DFT results

crystal, symmetry, case, functional, remark, result, experiment
wurtzite copper(I) chloride, "P63mc, No. 186", (0001) in-plane biaxial strain of +2%, PBE, -, mean atomic volume 20.5 Å^3/atom, unstrained CuCl (P63mc): volume = 21.25 Å³/atom (diffraction)
MnPtGa intermetallic, "P63/mmc, No. 194", "uniaxially strained by +1% along [1-100], zero transverse strain", PBEsol, -, net magnetization 1.14 Bohr magnetons per atom, "unstrained MnPtGa (Ni2In type, P63/mmc): saturation moment per atom = 1.05 μB (powder, magnetometry)"
Nb2MoGe2Si4, Cm, -, AM05, -, "near-Fermi-level density of states (DOS, window half-width ≈ 0.2 eV) 0.309 states/eV per atom", -
Ge9Sn, "Imm2, No. 44", -, PBE+rVV10L, doubtful, "near-Fermi-level density of states (DOS, window half-width ≈ 0.2 eV) 0.029 states/eV per atom", -
AlB2N3, Amm2, at 4 GPa, PET-OMAD-S+D3(BJ) (machine-learned potential), -, mean atomic volume 9.7 Å^3/atom, -
WZ gallium arsenide, -, -, GFN1-xTB (tight binding), -, C44 22.58 GPa; Poisson's ratio (Voigt–Reuss–Hill average) 0.274; empirically estimated Vickers hardness 4.365 GPa; longitudinal sound speed in the polycrystalline material 4.316 km s⁻¹; polycrystalline shear wave velocity 2.408 km s⁻¹; elastic Debye temperature θD 276.4 K, "GaAs (F-43m): microindentation hardness = 7.21 GPa, longitudinal speed of sound = 5150 m/s, transverse speed of sound = 3.35 km/s (300 K), Debye temperature = 360 K (effective value at 300 K); GaAs (sphalerite, F-43m): Poisson's ratio = 0.29"
PdNi2, P63/mmc, -, EAM (force field), without LO-TO splitting, highest-frequency Γ mode without LO–TO splitting 252 cm^-1, -
CuAu-ordered GaAlN2, -, uniaxial strain ε = +3% along [001], PBE, -, lattice parameter along the a axis 3.137 Å; lattice parameter c 4.596 Å; density 4.578 g/cm3; ⟨dNN⟩ 1.929 Å; shortest Ga nearest-neighbour distance 1.976 Å; maximum distance from Ga to its first-shell neighbors 1.976 Å, -
Ni4GeSi3, "Pm, No. 6", uniaxial strain ε = +1.6% along [001], PBE, -, "near-Fermi-level density of states (DOS, window half-width ≈ 0.2 eV) 0.319 states/eV per atom; E_strain 1.069 meV per atom; uniaxial stress σ (positive in tension) 1.476 GPa", -
breithauptite (nickel antimonide), -, (0001) in-plane biaxial strain of +2%, r²SCAN, -, min. optical phonon freq. at Γ (imag. as negative) 115.8 cm^-1, -
CdMnSe2, P3m1, -, PBE, not the ground state; doubtful: the gap is so narrow that the bands may be crossed or inverted, theoretical energy band gap 0.14 eV, -
KLiTaNbO6, R3, -, SevenNet-0 (machine-learned potential), without LO-TO splitting, highest-frequency Γ mode without LO–TO splitting 898 cm^-1, -
TlPO3 (thallium metaphosphate), "P-421c, No. 114", "uniaxially strained by +1% along [001], zero transverse strain", PBEsol, -, electron band mass 0.57 mₑ, -
Ge2SbAsTe5, "P3m1, No. 156", "(0001)-plane biaxial strain: +1%, cell clamped out of plane", rev-vdW-DF2, -, ⟨dNN⟩ 2.973 Å; shortest Ge nearest-neighbour distance 2.980 Å; maximum distance from Ge to its first-shell neighbors 3.030 Å, -
ZnTe (zinc telluride), -, isolated sheet, PBEsol, -, average in-plane Young's modulus of the sheet 19.40 N/m, -
MgCd2ZnS4, Pmmm, -, PBE, doubtful: the gap is so narrow that the bands may be inverted, directionally averaged hole effective mass (harmonic mean) 0.392 mₑ, -